Calculated properties

Experiment gives Sr3NBi (Pm-3m) a band gap of 0.89 eV (powder, diffuse reflectance). HSE06 predicts that Sr3NBi (P63/mmc) has a computed electronic band gap of 0.84 eV.
MN12-SX predicts that Li2PbS2Se (Cmc21) has a computed electronic band gap of 2.21 eV.
r2SCAN+rVV10 gives a sheet of W3MoS7Se (Pm) (2 layers) a computed electronic band gap of 1.27 eV.
HSE06 predicts that SrPbZnReO6 (I-4) has a computed electronic band gap of 0.00 eV.
PBEsol gives the (101) surface of ZrTa2Al4 (I4/mmm) (4.2 Å film) a computed electronic band gap of 0.00 eV.
PBEsol+DMFT predicts that PtPd6Ag2 (C2/m) has a computed electronic band gap of 0.00 eV.
HSEsol predicts that a (010)-oriented surface of LiMgInO3 (Imm2) (10.7 Å film) has a computed electronic band gap of 3.73 eV.
HSE06 gives Ti4CoNi3 (Amm2) a computed electronic band gap of 0.00 eV.
r²SCAN predicts that a (100)-oriented surface of CoPt5 (Cmmm) (7.7 Å film) has a computed electronic band gap of 0.00 eV.
HSE06 gives MnAu2Ag6 (P-1) a computed electronic band gap of 0.00 eV.
LDA gives K2Ba2Hg2BiSb (P-4m2) a computed electronic band gap of 0.77 eV.
HSE06+D3(BJ) gives Ca4H2F2BrCl3 (Fmm2) a computed electronic band gap of 5.52 eV.